First-principles data

PET-OMat-S (machine-learned potential) run on Zn5S2Se2Te (I-4m2) finished: atomic volume = 23.3 Å^3/atom
GGA-PBE run on Y4SeSTe4 (Imm2) finished: atomic volume = 35.2 Å^3/atom
rev-vdW-DF2 run on WSeTe (P63mc) finished: atomic volume = 22.9 Å^3/atom
SevenNet-l3i5 (machine-learned potential) run on CaCdS2O8 (Amm2) finished: atomic volume = 13.0 Å^3/atom
PET-MAD-S 1.6 (machine-learned potential) run on scheelite-type YVO4 (I4_1/a) finished: atomic volume = 11.8 Å^3/atom [experiment: YVO4 (I41/amd): volume 13.28 Å³/atom (diffraction)]
GGA-PBE run on Sb4SeTe5 (Cm) finished: atomic volume = 33.5 Å^3/atom
SevenNet-0 (machine-learned potential) run on Zr4AgCu (C2/m) finished: atomic volume = 20.6 Å^3/atom
EAM (force field) run on WMo (Pmm2) finished: atomic volume = 15.9 Å^3/atom
PET-OMAD-S (machine-learned potential) run on Li3NbTe2S2 (Cmm2) finished: atomic volume = 30.5 Å^3/atom
GGA-PBE run on ZrV2Si6 (C222) finished: atomic volume = 14.2 Å^3/atom
PET-OMat-S (machine-learned potential) run on Ba2SrSi6 (P-3m1) finished: atomic volume = 25.0 Å^3/atom
GGA-PBEsol run on RbKSn8P6O24 (R3) finished: atomic volume = 15.7 Å^3/atom